Simulation summary

Formula, Space group, Case, Theory, Remark, Result, experiment
TlK2I3, #71, -, PBEsol, -, total (electronic + ionic) dielectric constant 9.3, -
wurtzite MgTe, P63mc, +1.5% biaxial strain in the (0001) plane, PBEsol on HSE06 bands+SOC, -, "orientation-averaged electron mobility at 300 K 399.8 cm²/Vs; directionally averaged electron mobility in the plane of the applied strain at T = 300 K 404.9 cm²/Vs; 300 K electron mobility, perpendicular to the plane of strain 389.7 cm²/Vs; hole mobility μ_h at 300 K (averaged over directions) 43.16 cm²/Vs; in-plane averaged hole mobility μ_h (strained plane, T = 300 K) 26.51 cm²/Vs; out-of-plane hole mobility at 300 K (normal to the strain plane) 76.47 cm²/Vs", -
AlNi4Ta2Ge5, #139, -, HSE06, -, heat of formation -0.13 eV atom⁻¹, -
Nb2KRbO6, #160, -, PBEsol, -, elastic stiffness c33 223.2 GPa; elastic stiffness c44 30.66 GPa; VRH Poisson's ratio 0.350; longitudinal sound speed in the polycrystalline material 5.738 km/s; transverse acoustic velocity v_T in polycrystalline form 2.754 km/s; Debye characteristic temperature from elastic data 390.8 K, -
AlRh2Nb, #123, on the lattice of MoRh2Al, PBEsol, -, in-plane ρ_0 × λ (⊥ c) 7.901 10⁻¹⁶ Ω m²; ρ_0λ along c 8.173 10⁻¹⁶ Ω m², -
Ba2SiO4, I4/mmm, -, r²SCAN, doubtful: two programs disagree under PBEsol, heat of formation -2.95 eV atom⁻¹, Ba2SiO4 (Pnma): formation enthalpy -2287.8 kJ/mol (298 K)
GeSi7, P3m1, -, GFN1-xTB (tight binding), -, atomic volume 22.3 Å³/atom, -
AlCuPt2, #139, -, PET-OMat-S (machine-learned potential), -, B_0 193 GPa, -
Mn2ScSi2, #139, -, PBEsol+DMFT, -, long-time d-shell moment in the paramagnet (maximum over sites) 1.983 Bohr magnetons; largest instantaneous d-shell moment m_inst 2.627 Bohr magnetons, -
Hf2Ge, #140, "-3% biaxial strain in the (001) plane, other dimensions held", r²SCAN, -, lowest zone-center optical phonon frequency (negative if imaginary) 102.2 cm^-1, -
lead titanium oxide, #11, -1.5% biaxial strain in the (100) plane, r2SCAN-L, -, atomic volume 15.1 Å³/atom, "unstrained PbTiO3 (P4mm): volume 12.62 Å³/atom (298 K, diffraction)"
Ir2PdSi2, #164, -, LDA, -, density of states within about 0.2 eV of the Fermi energy 0.541 states/eV per atom, -
RuNb, #59, -, TM, -, density of states within about 0.2 eV of the Fermi energy 1.337 states/eV per atom; average band velocity magnitude at E_F 3.419 10⁵ m/s, -
SnPbZnMgS4, #10, -, rMS-RPBEl, doubtful: it includes the strain energy of another functional's geometry, heat of formation -0.55 eV atom⁻¹, -
zinc(II) selenide, -, +2% biaxial strain in the (110) plane, HSE06, -, "computed direct gap E_g,dir 2.178 eV", unstrained ZnSe (F-43m): band gap 2.7 eV (bulk)
Ca2BaP2, #164, +1.5% uniaxial strain along [11-20], r2SCANh, -, computed bandgap 2.28 eV, -
TiP4, C2/m, -, PET-OMat-S (machine-learned potential), -, lowest zone-center optical phonon frequency (negative if imaginary) 115.5 cm^-1, -
MnPbF6, #148, on the lattice of PbReF6, HSE06, doubtful, maximum local spin moment 2.693 Bohr magnetons, -
CrCa2N2, #12, -, r2SCAN+rVV10, -, density of states within about 0.2 eV of the Fermi energy 0.279 states/eV per atom, -
zirconium triselenide, #11, -3% biaxial strain in the (001) plane, r2SCAN+D3(BJ), -, distance from zirconium to the furthest atom in its first coordination sphere 2.820 angstrom; strain perpendicular to the (001) plane 1.516 %, -
GaTeH, P1, -, PET-OMat-S+D3(BJ) (machine-learned potential), -, frequency of the highest optical mode at Γ in the computed cell 4124 cm^-1, -
Al2Ge, #194, -, PBEsol+D3, without LO-TO splitting, highest Γ-point phonon frequency 409 cm^-1, -
ordered Mg0.6Zn0.4S, #119, -, PBEsol, -, heat of formation -1.16 eV atom⁻¹, -
Cs2Na2MgZnO4, C2, -, DD-RSH-CAM, -, computed bandgap 5.96 eV, -